Simulation summary

With PBEsol, we obtain for AgRu₄MoNb₂ in P4/mmm, tetragonal (biaxial ε_∥ = -1%, (001) plane) a volume of 15 Å³ per atom.
Calculations on Cd₂Cu₂Ba₂Te₅ in C2/m, monoclinic with PBEsol yield a volume of 30 Å³ per atom.
Calculations on PdBaS₂ in Cmcm, orthorhombic (biaxial ε_∥ = -2%, (001) plane) with PBEsol yield a volume of 24 Å³ per atom.
Calculations on Li14P2N6O3 in P-3 (+2.4% biaxial strain in the (0001) plane) with PBEsol yield a volume of 9 Å³ per atom.
Calculations on LuNaO₂ in I4₁/amd, tetragonal with PBEsol yield a volume of 13 Å³ per atom.
With PBEsol, we obtain for NiLuSi₂ in Cmcm, orthorhombic a volume of 15 Å³ per atom.
Calculations on VTi₂Si₃ in Amm2, orthorhombic (biaxial ε_∥ = +1%, (010) plane) with PBEsol yield a volume of 14 Å³ per atom.
Calculations on Rb2LaReN4 in I-4 with PBEsol yield a volume of 21 Å³ per atom.
Calculations on GaAlN2 in Cm (-1.6% biaxial strain in the (001) plane) with PBEsol yield a volume of 11 Å³ per atom.
Calculations on Ni₃Rh₂ in Immm, orthorhombic (biaxial ε_∥ = +1.5%, (001) plane) with PET-OMat-S (machine-learned potential) yield a volume of 12 Å³ per atom.
With SG4, we obtain for SnPb₄Se₅ in R3̄m, rhombohedral (P = 3 GPa) a volume of 26 Å³ per atom.
In the lab, MoN (P63mc) at ambient pressure shows a volume of 10.01 Å³/atom (diffraction). Calculations on delta3-molybdenum mononitride (P = 5 GPa) with PBEsol yield a volume of 10 Å³ per atom.
Calculations on YScGa2O6 in P-3 with MACE-MPA-0 (machine-learned potential) yield a volume of 12 Å³ per atom.
With MACE-MPA-0 (machine-learned potential), we obtain for magnesium hexafluorozirconate (MgZrF₆) in P4/mmm, tetragonal (P4/mmm ordering, 67% unlike pairs) a volume of 17 Å³ per atom.
Calculations on V5CrFe4 in P4/mmm with SevenNet-l3i5 (machine-learned potential) yield a volume of 12 Å³ per atom.
With r2SCAN, we obtain for In₃Ga₃P₂Sb₄ in Cm, monoclinic (biaxial ε_∥ = -1.5%, (001) plane) a volume of 28 Å³ per atom.
With HSE06, we obtain for Al₂AgSe₄ in P4̄2m, tetragonal a volume of 26 Å³ per atom.
With r2SCAN, we obtain for FeRuBi₂O₆ in P4/mmm, tetragonal a volume of 12 Å³ per atom.
With CHGNet 0.3.0 (machine-learned potential), we obtain for ordered Hf₀.₂₅Zr₀.₂₅Ti₁.₅Mn in I4/mmm, tetragonal (P = 10 GPa) a volume of 15 Å³ per atom.
Calculations on BiAg₃Se₄ in C2/m, monoclinic with PBEsol yield a volume of 22 Å³ per atom.
Experimentally, Mg2FeH6 (Fm-3m) has a volume of 7.38 Å³/atom (diffraction). Calculations on magnesium iron hydride (Mg₂FeH₆) in Fm3̄m, cubic with BLYP yield a volume of 8 Å³ per atom.
Calculations on GaTl₂Cs₃O₆ in C2/m, monoclinic (biaxial ε_∥ = +1.5%, (010) plane) with PBEsol yield a volume of 17 Å³ per atom.
Calculations on MoZr₄CN₄ in Imm2, orthorhombic with PBEsol yield a volume of 12 Å³ per atom.
With PET-OMat-S (machine-learned potential), we obtain for Ga₆InP₇ in I4̄m2, tetragonal (biaxial ε_∥ = -1%, (110) plane) a volume of 21 Å³ per atom.
Calculations on AlNiCo in P3m1, trigonal with r2SCAN (remark: doubtful) yield a volume of 12 Å³ per atom.
With MACE-MPA-0+D3(BJ) (machine-learned potential), we obtain for NS2 in P42nm (at 8 GPa) a volume of 15 Å³ per atom.
Calculations on Bi₂FeF₈ in C2/m, monoclinic with r²SCAN+rVV10 yield a volume of 14 Å³ per atom.
Calculations on AuMgSb in F4̄3m, cubic (biaxial ε_∥ = +2%, (001) plane) with r2SCAN yield a volume of 23 Å³ per atom.
Calculations on BiIrS in P2₁3, cubic (uniaxially strained by -3.6% along [001]) with HSE06 yield a volume of 19 Å³ per atom.
Calculations on ReCl4 in Cmmm with BEEF-vdW yield a volume of 26 Å³ per atom.
With vdW-DF, we obtain for H4NiO2F2 in C2/m a volume of 9 Å³ per atom.
Calculations on C₂₀H₁₆Br₄FeS₈Se₈ in P1̄, triclinic (uniaxially strained by -1% along [010]) with rVV10 yield a volume of 16 Å³ per atom.